Within r2SCAN, hexagonal tungsten disilicide is found to have an average volume per atom of 13.3 Å^3/atom. In experiments on WSi2 (I4/mmm), the volume is 13.48 Å³/atom (diffraction).
Within r2SCAN, orthorhombic InAlP2 (Pmn21) is found to have an average volume per atom of 23.0 Å^3/atom.
hexagonal Hf5Ir3B (P63/mcm) was studied in PBEsol, where its average volume per atom equals 16.9 Å^3/atom.
Within r2SCAN, monoclinic iridium diphosphide (IrP2) (P21/c) is found to have an average volume per atom of 15.3 Å^3/atom.
Within r2SCAN+rVV10, orthorhombic NaBi3 (Cmmm) is found to have an average volume per atom of 32.0 Å^3/atom.
Within r2SCAN, tetragonal BaAg2SiTe4 (I-42m) is found to have an average volume per atom of 32.4 Å^3/atom.
Within r2SCAN, Bi3Ir8Sb5Se6S2 (R3) is found to have an average volume per atom of 20.2 Å^3/atom.
Within r2SCAN+rVV10, orthorhombic Sb2TeSe2 (Pnma) is found to have an average volume per atom of 30.8 Å^3/atom. Experiment gives Sb2TeSe2 (R3m) a volume of 28.79 Å³/atom (diffraction).
Within HSE06, tetragonal Li5MgNbP4 (P-42m) is found to have an average volume per atom of 17.7 Å^3/atom.
Tc2GaAlGeSi (P4mm) was studied in HSEsol, where its average volume per atom equals 13.4 Å^3/atom.
TaMn2 (P63/mmc) was studied in r2SCAN, where its average volume per atom equals 14.2 Å^3/atom. Experiment gives TaMn2 (P63/mmc) a volume of 13.26 Å³/atom (diffraction).
Within HSE06, trigonal AgCuSc2Te4 (P3m1) is found to have an average volume per atom of 27.9 Å^3/atom.
Y2C3 (I-43d) was studied in r2SCAN, where its average volume per atom equals 14.0 Å^3/atom.
Li2Ti2NiPdIn2 (P-4m2) was studied in r2SCAN, where its average volume per atom equals 15.1 Å^3/atom.
Within r2SCAN, tetragonal Zn6Ge5SiAs12 (I-4) is found to have an average volume per atom of 22.3 Å^3/atom.
chalcopyrite ZnGeSb2 (I-42d) was studied in r2SCANh, where its average volume per atom equals 28.3 Å^3/atom.
HfZrCl8 (C2) was studied in r2SCAN, where its average volume per atom equals 26.6 Å^3/atom.
Within r2SCAN, AgGaTeS (Pna21) is found to have an average volume per atom of 25.9 Å^3/atom.
orthorhombic La2ZnO4 (Pnma) was studied in HSE06, where its average volume per atom equals 17.2 Å^3/atom.
monoclinic Sb3AsO6 (P21) was studied in r2SCAN+rVV10, where its average volume per atom equals 16.7 Å^3/atom.
Within r2SCAN, monoclinic AuWTe4 (P21/m) (spin polarization neglected) is found to have an average volume per atom of 30.0 Å^3/atom.
Within r2SCAN, NaNbN2 (R-3m) (no spin) is found to have an average volume per atom of 12.0 Å^3/atom.
Within r2SCAN+rVV10, triclinic Na8CdPdSc4O12 (P-1) is found to have an average volume per atom of 12.3 Å^3/atom.
triclinic LaTi7O12 (P1) was studied in r2SCAN+U, where its average volume per atom equals 11.0 Å^3/atom.